First-principles data

Nb4AsP3 (C2) by PBEsol -> unit-cell parameter a 4.738 Å, b-axis length 11.36 Å, lattice parameter c 4.737 Å, volumetric mass density 7.028 g/cm³, avg. NN distance r$_{NN}$ 2.525 Å, lattice angle β of the conventional cell 90.45 deg
tetragonal rutile stannic oxide, +1.5% [001] uniaxial strain by rigid-ion Morse (force field) (remark: without LO-TO splitting) -> highest phonon wavenumber at q = 0 (without LO–TO splitting) 854 cm⁻¹ [expt.: unstrained SnO2 (rutile, P42/mnm): highest zone-centre phonon = 782 cm⁻¹ (single crystal, B2g, Raman active)]
YZn5 (P6/mmm) by PBE -> N(E) within ~0.2 eV of E$_{F}$ 0.321 states/eV per atom
ScGe$_{2}$SbTe$_{5}$ (P3m1) by LDA -> formation energy per atom -0.42 eV/atom
face-centered cubic niobium metal by WC -> N(E) within ~0.2 eV of E$_{F}$ 1.477 states/eV per atom, average electron speed at the Fermi level 5.207 10⁵ m/s
willemite-II silicon nitride (I$\bar{4}$3d), (001) plane strained biaxially by +3% by PBEsol (remark: doubtful) -> hole conductivity effective mass (directional harmonic mean) 1.355 m_e
NiAs-type SnCu, -1.5% [0001] uniaxial strain by PBEsol -> lowest ω$_{opt}$(Γ) (< 0 if imaginary) 116.5 cm⁻¹
Lu$_{2}$IrNi (Fm$\bar{3}$m), using the Dy$_{2}$IrNi cell parameters by PBEsol -> net magnetization 0.00 μB per atom
rock-salt AgCl (Fm-3m) by PBEsol -> formation energy per atom -0.42 eV/atom [expt.: formation enthalpy = -127 kJ/mol (cubic, 298 K)]
ordered Pt$_{2}$Ge$_{0.5}$Si$_{0.5}$ (C2/m), at p = 1.5 GPa by PBEsol -> maximum distance from Si to its first-shell neighbors 2.497 Å, change in cell volume -0.694 %
ordered Cd$_{0.5}$Zn$_{0.5}$O (P3m1), (10$\bar{1}$0) plane strained biaxially by -0.75% by PBEsol -> strain energy per atom 0.765 meV/atom, average of the two in-plane principal stresses (tension taken as positive) -1.025 GPa
PtCo$_{3}$V$_{2}$Si$_{2}$ (Pm) by LDA (remark: doubtful: it includes the strain energy of another functional's geometry) -> formation energy per atom -0.39 eV/atom
FeAu$_{4}$ (R$\bar{3}$m) by PBE -> volumetric mass density 16.48 g/cm³, avg. NN distance r$_{NN}$ 2.787 Å, unit-cell parameter a 2.896 Å, lattice parameter c 35.12 Å, average distance from the Au site to its 12 nearest neighbors 2.908 Å
Sn$_{2}$PbSeTe$_{2}$ (P2$_{1}$/m) by PBE (remark: doubtful: the gap is so narrow that the bands may be inverted) -> hole conductivity effective mass (directional harmonic mean) 0.071 m_e
ordered Mg$_{0.2}$Zn$_{0.8}$O (Imm2), -1.2% [010] uniaxial strain by r2SCAN -> unit-cell parameter a 3.226 Å, b-axis length 15.93 Å, lattice parameter c 4.596 Å, volumetric mass density 5.144 g/cm³, avg. NN distance r$_{NN}$ 1.967 Å, shortest center-to-vertex distance in the O coordination polyhedron 1.956 Å
ordered Hf$_{0.5}$Ti$_{0.5}$Si$_{2}$ (F222), -1% [001] uniaxial strain by PBE -> unit-cell parameter a 4.953 Å, b-axis length 8.477 Å, lattice parameter c 8.664 Å, volumetric mass density 6.184 g/cm³, avg. NN distance r$_{NN}$ 2.578 Å, shortest center-to-vertex distance in the Si coordination polyhedron 2.560 Å
HgCd3S2Se2 (P3m1), +1% biaxial strain in the (0001) plane by PBEsol -> unit-cell parameter a 4.268 Å, lattice parameter c 13.67 Å, volumetric mass density 5.853 g/cm³, avg. NN distance r$_{NN}$ 2.579 Å, shortest center-to-vertex distance in the Hg coordination polyhedron 2.564 Å, maximum distance from Hg to its first-shell neighbors 2.579 Å
WMoN2 (P-3m1), at 4 GPa by r2SCAN -> N(E) within ~0.2 eV of E$_{F}$ 0.420 states/eV per atom, average electron speed at the Fermi level 7.704 10⁵ m/s
NiPtCu$_{6}$ (Fm$\bar{3}$m) by PBE -> volumetric mass density 10.66 g/cm³, avg. NN distance r$_{NN}$ 2.596 Å, unit-cell parameter a 7.342 Å, average distance from the Ni site to its 12 nearest neighbors 2.596 Å
Al3PAs2 (P3m1) by revPBE -> incompressibility 70 GPa
zinc-blende mercuric selenide (F$\bar{4}$3m), (001) plane strained biaxially by -0.75% by PET-OMAD-S (machine-learned potential) -> volume 28.7 Å³/atom [expt.: unstrained HgSe (F-43m): volume = 28.15 Å³/atom (diffraction)]
MgZn3S4 (P3m1), -3.6% uniaxial strain along [0001] by PBEsol -> volume 19.7 Å³/atom
TiNi$_{5}$ (F$\bar{4}$3m) by PBE -> N(E) within ~0.2 eV of E$_{F}$ 1.029 states/eV per atom
ordered AlSb$_{0.25}$As$_{0.75}$ (P$\bar{4}$3m), -1.5% [001] uniaxial strain by CHGNet 0.3.0+D3(BJ) (machine-learned potential) -> volume 23.7 Å³/atom